Computed values

crystal; symmetry; case; observed; functional; remark; result
LiAlSi; P4/nmm; cadmium dopant on an aluminum site, 12.5% Cd-doped; -; r2SCAN; -; "a 4.002 Å; c lattice constant 6.749 Å; average distance from the dopant site to its 12 nearest neighbors 2.877 Å; relative change in mean atomic volume 1.370 %"
Ge₅Si₂C₃(112̄0); R3m; film thickness 6.9 Å; -; PBE; -; ionization potential 4.54 eV
Co; Fm-3m; (111) surface, 15.9 Å film; -; r2SCAN; doubtful; DOS within ~0.2 eV of E_F 2.187 states/eV per atom
rock-salt silver(I) chloride(001); -; film thickness 5.4 Å; -; LDA; doubtful: it includes the strain energy of another functional's geometry; surface energy per unit area 0.34 J/m2
BaCaSb₄; Pm; -; -; PW91; -; DOS within ~0.4 eV of E_F 0.269 states/eV per atom
YCd₄SbS₃O; Pmmm; -; -; MACE-MPA-0 (machine-learned potential); doubtful: the cell and its end members may not have kept one structure; formation energy referenced to the P4/mmm phases of YCd₄SbO₄ and YCd₄SbS₄ 36.53 meV/atom
InS; P63/mmc; sheet, 3 layers; bulk InS (Pnnm): band gap = 1.9 eV (single crystal, 300 K, optical measurements); HSEsol; -; theoretical energy band gap 1.97 eV
GeSb₂S₂Te₂; R3m; 2D sheet, 1-layer-thick film; -; optB88-vdW; -; conduction-band effective mass 0.15 m_0
Cs2LiGaF6; P-3m1; neutral Cs vacancy, 30-atom cell; -; PBE0; -; "theoretical ε(lowest unoccupied) − ε(highest occupied) 0.000 eV; total spin moment per cell 1 μB; max. atomic spin moment m_s 0.075 μB"
trisodium vanadate; I4̄2m; tin dopant on a vanadium site, +2.4% (001) epitaxial strain, dopant fraction 1/4; -; r2SCAN; -; "total spin moment per cell 1 μB; max. atomic spin moment m_s 0.192 μB"
Ge₃Si; R3m; antimony dopant on a germanium site (next to 4 Ge), substitution level 1/48; -; r2SCAN; doubtful; substitution energy E_sub 0.94 eV
CdHgTe₂; R3m; neutral vacant mercury site, calculated in a cell of 28 atoms; -; HSE06; doubtful; total spin moment per cell 2 μB
PrH3O3; P63/m; (0001) surface, 7.5 Å film; -; MACE-MPA-0 (machine-learned potential); -; surface energy per unit area 0.62 J/m2
CuAu-type NaBi(101); -; film thickness 11.3 Å; -; LDA+SOC; doubtful: it includes the strain energy of another functional's geometry; surface energy per unit area 0.36 J/m2
Mn₂TeSe; R3̄m; neutral vacant selenium site, 28-atom supercell, elemental reference states; -; PET-OMat-S (machine-learned potential); -; E_form 2.64 eV
L12 FePd₃(111); Pm3̄m; film thickness 9.0 Å; -; MEAM (force field); -; surface energy per unit area 1.78 J/m2
Zr4NbN5; C2/m; -; -; LAK; -; DOS within ~0.4 eV of E_F 0.322 states/eV per atom
HfZr₂CN₂; Immm; -; -; PBE; -; cell volume per atom 12.3 Å³/atom
sodium nitrite(010); Imm2; film thickness 5.4 Å; -; PBEsol; -; surface energy per unit area 0.32 J/m2
hcp metallic rhodium(0001); -; film thickness 6.5 Å; -; PBE; -; DOS within ~0.2 eV of E_F 2.079 states/eV per atom
low quartz (silicon dioxide); -; (0001) facet, film thickness 12.7 Å; SiO2 (amorphous): ionisation energy = 9.4 eV; LDA; -; ionization potential 8.37 eV
In4Ga6ScAlN12; Cm; -; -; LDA; doubtful: it includes the strain energy of another functional's geometry; E_form -0.63 eV per atom
AlGaN₂; -; 2D sheet; -; r2SCAN; -; highest Γ-point phonon frequency of the simulation cell 894.3 1/cm
HgZnSe₂(101̄0); P6₃mc; film thickness 10.8 Å; -; PBE+D4; -; E_vac − E_CBM 4.71 eV